DFT results

Experimentally, ScN (Fm-3m) at ambient pressure has a volume of 10.94 Å³/atom (diffraction). r²SCAN predicts that rock-salt scandium mononitride (under an applied pressure of 15 GPa) has an atomic volume of 10.8 A^3/atom. PBE+U gives GdRh4B4 (space group #137) a max. atomic spin moment ms of 6.880 μB. In the lab, SiO2 (P42/mnm) at ambient pressure shows an optical gap of 8.75 eV (single crystal, 290 K, optical absorption threshold). GGA-PBE predicts that SiO2 (space group P3121) (at 5 GPa) has a calculated min. direct gap of 6.124 eV. SevenNet-l3i5 (machine-learned potential) gives Hf2ZrTiO8 (space group #6) a formation energy of -3.32 eV atom⁻¹. rev-vdW-DF2 predicts that InBNP (space group P3m1) has a formation energy of -0.05 eV atom⁻¹. LDA predicts that TaRuCN (space group P4/mmm) has an average DOS within approximately ±0.2 eV of the Fermi level of 0.647 states/eV per atom and an avg. Fermi velocity vF of 4.096 10⁵ m/s. PET-OMat-S (machine-learned potential) gives Al3BiAsSb (space group #156) a polycrystalline shear modulus in the Voigt-Reuss-Hill approximation of 28.30 GPa, an isotropic Young's modulus in the Voigt–Reuss–Hill (VRH) scheme of 71.09 GPa, a single-crystal elastic constant C11 of 89.09 GPa, a single-crystal elastic constant C12 of 30.02 GPa, a single-crystal elastic constant C13 of 24.15 GPa and a single-crystal elastic constant C33 of 102.4 GPa. GGA-PBEsol predicts that PtZrP2 (space group #129) has a formation energy of -0.86 eV atom⁻¹. Experimentally, BaRuO3 (Pm-3m) has a saturation moment per atom of 0.16 μB (3C cubic perovskite). GGA-PBE gives cubic perovskite barium ruthenate a total magnetic moment per atom of 0.43 μ_B/atom. In experiments on unstrained HfO2 (phase not stated), the density is 10 g/cm³. GGA-PBEsol gives tetragonal hafnium dioxide (ε_biax = +3% in the (001) plane) a lattice parameter a of 3.659 Å, a unit cell dimension c of 5.078 Å, a mass density of 10.28 g/cc, an average distance from each atom to its closest neighbor of 2.086 Å, a shortest O nearest-neighbour distance of 2.086 Å and a distance from O to its farthest first-shell neighbor of 2.086 Å. Experimentally, unstrained CoSi (B20 cubic, P213) has a highest zone-centre phonon of 423.4 cm⁻¹ (single crystal, 40 K, inelastic neutron scattering). PET-OMat-S+D3(BJ) (machine-learned potential) gives B20 CoSi (space group P213) (-3% biaxial strain in the (001) plane) (remark: without LO-TO splitting) a top zone-centre optical mode of 494 cm^-1. GGA-PBE predicts that Sr2TiMnO6 (space group #225) has a max. atomic spin moment ms of 2.289 μB.